Calculated properties

At the DFT (PBE) level, cubic Te (No. 221) ((001) plane strained biaxially by -2.4%) shows a volume of 32 Å³ per atom. When unstrained Te (P3121) is measured, the volume is 33.99 Å³/atom (diffraction).
According to rSCAN, monoclinic Sn<sub>5</sub>ZnO<sub>6</sub> (tin zinc oxide) (No. 6) (remark: doubtful: it includes the strain energy of another functional's geometry) has an E<sub>f</sub> of -1.4 eV/atom.
At the DFT (r2SCAN) level, SiO2 (P6422) (+4.5% uniaxial strain along [1-100], other dimensions held) shows a mean NN distance of 1.625 Å, a min. O–1NN distance of 1.619 Å and a first-shell O bond distance (max.) of 1.630 Å.
According to PBE+SOC, rutile SnO2 (P42/mnm) (+2.25% shear strain between [100] and [001]) has a softest optical mode frequency at q = 0 (negative if unstable) of 109.1 cm⁻¹.
According to DFT (PBE), orthorhombic PtPdSi<sub>2</sub> (platinum palladium silicide) (No. 31) (with the lattice vectors of PtNiSi<sub>2</sub>) has a density of states within about 0.2 eV of the Fermi energy of 0.211 states/eV per atom.
At the PBE+D3(BJ) level, hexagonal ordered GaTe<sub>0.5</sub>Se<sub>0.5</sub> (No. 187) (-3% strain along the [1-100] axis, no transverse cell relaxation) shows a conduction-band effective mass of 0.08 m_e.
According to SevenNet-l3i5 (machine-learned potential), tetragonal LiInO<sub>2</sub> (lithium indium oxide) (No. 123) has an E<sub>f</sub> of -1.3 eV/atom.
According to hybrid DFT (HSE06), tetragonal VMoO<sub>5</sub> (vanadium molybdenum oxide) (No. 85) ((001) plane strained biaxially by +2.4%, remaining dimensions unchanged) has a highest spin moment of any atom of 1.009 μB. When unstrained VMoO5 (P4/n) is measured, the ordered moment is 0.41 μB (for V, 2 K, neutron powder diffraction).
According to DFT (PBE), tetragonal ordered Hf<sub>0.5</sub>Zr<sub>0.5</sub>O<sub>2</sub> (No. 115) ((001) plane strained biaxially by +1.6%) has a strain component in the direction normal to (001) of -0.595 %.
According to DFT (PBE), tetragonal NaLaZr<sub>2</sub>O<sub>6</sub> (sodium lanthanum zirconium oxide) (No. 123) (pressure: 16 GPa) has a volumetric strain of -8.214 %.
At the PBE+D3(BJ) level, trigonal ordered HfSe<sub>0.75</sub>S<sub>1.25</sub> (No. 156) shows an E<sub>f</sub> of -1.6 eV/atom.
At the DFT (r2SCAN) level, monoclinic Sn<sub>7</sub>SSe<sub>3</sub>Te<sub>3</sub> (No. 8) shows a volume of 30 Å³ per atom.
At the DFT (PBEsol) level, rhombohedral Pb<sub>2</sub>SnTiO<sub>6</sub> (lead tin titanium oxide) (No. 160) shows a D<sub>calc</sub> of 8.673 g/cm^3, a mean NN distance of 2.070 Å, a unit-cell parameter a of 5.666 Å, a unit-cell parameter c of 13.99 Å and a minimum distance from Pb to any other atom of 2.463 Å.
At the DFT (PBE) level, monoclinic Li<sub>5</sub>SbO<sub>5</sub> (No. 12) shows a volume of 10 Å³ per atom. Measurements on it find a volume of 9.64 Å³/atom (diffraction).
At the DFT (PBEsol) level, hexagonal ordered W<sub>0.5</sub>Mo<sub>0.5</sub>S<sub>2</sub> (No. 187) shows a calculated lowest direct band-gap energy E<sub>dir</sub> of 1.520 eV. Experiment gives W0.5Mo0.5S2 (alloy, P63/mmc) a smallest direct gap of 1.86 eV (300 K, A exciton transition energy, exciton binding not added).
At the DFT-LDA level, B2 CsH (remark: doubtful) shows a hole effective mass m<sub>h</sub>* harmonically averaged over directions of 0.350 m_e.
At the DFT (PBEsol) level, a two-dimensional crystal of ordered ZrS<sub>1.5</sub>Se<sub>0.5</sub> shows an electron affinity χ of 5.3 eV.
According to WC, rhombohedral MgHgSeTe (No. 160) ([1-100] axis strained uniaxially by -4.5%) (remark: doubtful: the gap is so narrow that the bands may be crossed or inverted) has a calculated lowest direct band-gap energy E<sub>dir</sub> of 0.022 eV.
According to DFT (PBEsol), rhombohedral BiFeO<sub>3</sub> (bismuth iron oxide) (No. 161) ((0001) plane strained biaxially by -1.5%) (remark: not the ground state) has a unit-cell parameter a of 5.372 Å, a unit-cell parameter c of 13.59 Å, a D<sub>calc</sub> of 9.178 g/cm^3, a mean NN distance of 2.014 Å, a min. Fe–1NN distance of 1.927 Å and a first-shell Fe bond distance (max.) of 1.967 Å. When unstrained BiFeO3 (R3c) is measured, the density is 8.4 g/cm³. When unstrained BiFeO3 (rhombohedral, R3c) is measured, a = 5.578, c = 13.862 Å (powder, XRD Rietveld).
At the DFT (PBE) level, cubic Zn<sub>2</sub>PtGa intermetallic (No. 216) shows an E<sub>f</sub> of -0.2 eV/atom.
According to DFT (PBEsol), rhombohedral HfWVC<sub>2</sub> (hafnium tungsten vanadium carbide) (No. 160) has a density of states within about 0.2 eV of the Fermi energy of 0.320 states/eV per atom, an intraband plasma frequency ω<sub>p</sub> (isotropic average) of 4.188 eV, a ħω_p,ab of 4.176 eV, an unscreened plasma frequency along c of 4.210 eV, a ρ × λ (directional average) of 15.39 10⁻¹⁶ Ω m² and an ab-plane ρ × λ of 15.37 10⁻¹⁶ Ω m².
At the DFT-LDA level, cubic ordered Sn<sub>0.25</sub>Si<sub>0.75</sub>C (No. 215) shows a calculated lowest direct band-gap energy E<sub>dir</sub> of 1.827 eV.
According to PET-OMat-S (machine-learned potential), tetragonal LuGa<sub>3</sub>Te<sub>4</sub> (lutetium gallium telluride) (No. 97) (remark: without LO-TO splitting) has a highest Γ-point phonon frequency of 167 cm⁻¹.
According to SevenNet-l3i5 (machine-learned potential), hexagonal Zr<sub>3</sub>Al<sub>3</sub>C<sub>5</sub> (zirconium aluminum carbide) (No. 194) has a volume of 12 Å³ per atom.
At the DFT (PBEsol) level, hexagonal ZnO (zinc oxide) (No. 186) shows an E<sub>f</sub> of -1.5 eV/atom. As measured, ZnO (wurtzite, P63mc) has a formation enthalpy of -83.2 kcal/mol.
At the DFT-LDA level, Cu2InGaO4 (P2/m) shows a min. In–1NN distance of 2.133 Å and a first-shell In bond distance (max.) of 2.164 Å.
According to DFT (PBEsol), rhombohedral Mg<sub>2</sub>TiSiO<sub>6</sub> (No. 146) ([0001] axis strained uniaxially by -3.6%) has a volume of 9 Å³ per atom.
At the DFT-LDA level, tetragonal TiSiO<sub>4</sub> (No. 113) shows a volume of 9 Å³ per atom.
According to DFT (PBE), ScInGaBN4 (P2/m) has a calculated energy gap of 1.4 eV.
According to DFT (PBE), cubic PbGe (lead germanide) (No. 216) has a unit-cell parameter a of 6.429 Å, a D<sub>calc</sub> of 6.995 g/cm^3, a mean NN distance of 2.784 Å, a min. Pb–1NN distance of 2.784 Å and a first-shell Pb bond distance (max.) of 2.784 Å.
At the MS2 level, delta-AuSn (P63/mmc) shows a density of states within about 0.2 eV of the Fermi energy of 0.329 states/eV per atom and a Fermi velocity averaged over the Fermi surface of 11.34 10⁵ m/s.
At the PET-OMat-S (machine-learned potential) level, Li2PdO2 (Immm) (remark: without LO-TO splitting) shows a highest Γ-point phonon frequency of 592 cm⁻¹.